Calculated properties

When unstrained NiZr (Cmcm) is measured, the volume is 16.65 Å³/atom (diffraction). With PET-OMAD-S (machine-learned potential), we obtain for CrB-type NiZr (-2.4% (001) biaxial strain) a cell volume per atom of 15.8 Å^3/atom.
With MACE-MPA-0 (machine-learned potential), we obtain for SnSiO4 (C222_1) a cell volume per atom of 17.9 Å^3/atom.
As measured, unstrained ZrO2 (Pca21) has a volume of 11.28 Å³/atom (diffraction). With rigid-ion Morse (force field), we obtain for polar orthorhombic ZrO2 (-0.8% [001] uniaxial strain) a cell volume per atom of 11.4 Å^3/atom.
With MACE-MPA-0 (machine-learned potential), we obtain for AlLuLa2O6 (P4/mmm) a cell volume per atom of 13.1 Å^3/atom.
With DFT-PBE, we obtain for Zn3S2Te (I-4m2) a cell volume per atom of 23.0 Å^3/atom.
When V2O5 (Pmmn) at ambient pressure is measured, the volume is 12.65 Å³/atom (diffraction). With r2SCAN+D3(BJ)-ATM, we obtain for α-V2O5 (Pmmn) (at 0.5 GPa) a cell volume per atom of 12.4 Å^3/atom.
In experiments on TaB2 (P6/mmm), the volume is 8.98 Å³/atom (diffraction). With LAK, we obtain for AlB2-type TaB2 (P6/mmm) a cell volume per atom of 9.3 Å^3/atom.
Calculations on ZnSr2TeO6 (C2/m) (+0.75% (001) biaxial strain) with PET-MAD-S 1.6+D3(BJ) (machine-learned potential) yield a cell volume per atom of 12.6 Å^3/atom.
With PBEsol+D3(BJ), we obtain for Zn2HgCdS4 (P3m1) (+2% (0001) biaxial strain) a cell volume per atom of 22.4 Å^3/atom.
Calculations on SnZrSe4 (P-3m1) (-2.4% (0001) biaxial strain) with MACE-MPA-0+D3(BJ) (machine-learned potential) yield a cell volume per atom of 24.1 Å^3/atom.
Calculations on AlGa3N4 (Cm) (+1% (001) biaxial strain) with PET-OMat-S (machine-learned potential) yield a cell volume per atom of 11.6 Å^3/atom.
With rev-vdW-DF2, we obtain for WTe3O12 (Pmm2) a cell volume per atom of 12.0 Å^3/atom.